First-principles data

Compound, Symmetry, Case, measured, Theory, Remark, Result
Na2H2ClF3, "Pm, no. 6", "under biaxial strain of +4.5% in the (001) plane, other dimensions fixed", -, HSE06, -, average nearest-neighbor distance 1.478 Å; shortest bond length from Na to its first coordination sphere 2.254 Å; d_max from Na to its first coordination shell 2.980 Å
BaBiO2Cl, I4mm, -, -, r²SCAN, -, static εr 17
CuGa2AsS2, "I-4m2, no. 119", -1% [100] uniaxial strain, -, HSE06, -, minimum optical phonon frequency ω_min at the Γ point (imaginary modes negative) 74.17 1/cm
IrPt2, "P-3m1, no. 164", -, -, PBEsol, without LO-TO splitting, top zone-centre optical mode 176 1/cm
RuAuZn2, "Fm-3m, no. 225", -, -, rMS-RPBEl, -, computed VBM–CBM gap 0.0 eV
Y2ZnGe3, "P-6m2, no. 187", -, -, optB88-vdW, doubtful: it includes the strain energy of another functional's geometry, E_f -0.6 eV atom⁻¹
Hf2Ag, "I4/mmm, no. 139", lattice parameters set to Ti2Ag values, -, LAK, -, "near-Fermi-level density of states (DOS, window half-width ≈ 0.2 eV) 0.452 states/eV per atom; avg. Fermi velocity vF 5.234 10⁵ m/s"
MgZn3S2Se2, "P3m1, no. 156", -, -, r²SCAN, -, cell volume per atom 22 Å^3/atom
GaAl2P2N, "Imm2, no. 44", -, -, GW (G0W0@r2SCAN), -, computed minimum vertical band gap 1.890 eV
PbSi2CGe2, "P3m1, no. 156", +1% equibiaxial strain in (11-20), -, PBEsol, -, cell volume per atom 21 Å^3/atom
AuCl, "I41/amd, no. 141", "under biaxial strain of +3% in the (001) plane, other dimensions fixed", -, r²SCAN, doubtful, average nearest-neighbor distance 2.307 Å; shortest bond length from Au to its first coordination sphere 2.307 Å; d_max from Au to its first coordination shell 2.307 Å
NbPd2P2, "P-3m1, no. 164", -, -, r²SCAN, -, ρ × λ parallel to the c axis 9.513 10⁻¹⁶ Ω m²
Mg2GeO4, Imma, at 4 GPa, Mg2GeO4 (Fd-3m) at ambient pressure: volume = 10.01 Å³/atom (diffraction), MACE-MPA-0 (machine-learned potential), -, cell volume per atom 10 Å^3/atom
Ta4WN5, "P-6m2, no. 187", -, -, HISS, -, "near-Fermi-level density of states (DOS, window half-width ≈ 0.2 eV) 0.182 states/eV per atom"
ScHfCuZn, "P4mm, no. 99", -, -, r²SCAN, -, E_f -0.2 eV atom⁻¹
RbCuS, "I4/mmm, no. 139", -, -, PBEsol, -, static εr 6
MgHfAs2, "R-3m, no. 166", -, -, BEEF-vdW, -, "near-Fermi-level density of states (DOS, window half-width ≈ 0.2 eV) 0.187 states/eV per atom; avg. Fermi velocity vF 5.521 10⁵ m/s"
BaIr2Sb2, "I4/mmm, no. 139", -, -, HISS, -, "near-Fermi-level density of states (DOS, window half-width ≈ 0.2 eV) 0.406 states/eV per atom"
Ga2Al3PBi4, "R3m, no. 160", -, -, PBEsol, -, E_f 0.0 eV atom⁻¹
AgCuCdGeS4, I-4, -, -, r²SCAN, -, computed minimum vertical band gap 0.698 eV
LaLiZn2Al, "Imm2, no. 44", -, -, PBEsol, -, bulk modulus B 57 GPa
BaAsBS4, "C2/m, no. 12", -, -, DD-RSH-CAM+SOC, -, computed minimum vertical band gap 3.831 eV
Mn2BiSe, C2/m, -, -, PBEsol, -, "near-Fermi-level density of states (DOS, window half-width ≈ 0.4 eV) 0.623 states/eV per atom; spin polarisation near the Fermi level -26.20 %; highest phonon frequency at q = 0 for the cell used in the calculation 195.4 1/cm; max. atomic spin moment ms 3.833 μ_B"
Hf2N2S, "Immm, no. 71", -, -, PBEsol, -, cell volume per atom 16 Å^3/atom
Pb2CdI6, "P-31m, no. 162", 1.5 GPa, -, HSE06+D3, -, minimum optical phonon frequency ω_min at the Γ point (imaginary modes negative) 12.93 1/cm
YAlN2, "P3m1, no. 156", -1.5% equibiaxial strain in (10-10), -, r²SCAN, without LO-TO splitting, top zone-centre optical mode 740 1/cm
AuGaS2, R-3m, -, -, r²SCAN, -, bulk modulus B 83 GPa
GePb2Te3, "P-3m1, no. 164", 4 GPa, -, CAM-B3LYP, without LO-TO splitting, top zone-centre optical mode 157 1/cm
Cs2SI4Br2, "I4/mmm, no. 139", -, -, HISS+SOC, -, computed VBM–CBM gap 1.3 eV
CsIrS2, R-3m, -, -, PET-MAD-S 1.6 (machine-learned potential), -, cell volume per atom 22 Å^3/atom
MgCu2GeSe4, "I-42m, no. 121", +3% [001] uniaxial strain, -, r²SCAN, without LO-TO splitting, top zone-centre optical mode 296 1/cm
Ta2Cu3IrAl2, "P4mm, no. 99", -, -, PBEsol, -, E_f -0.3 eV atom⁻¹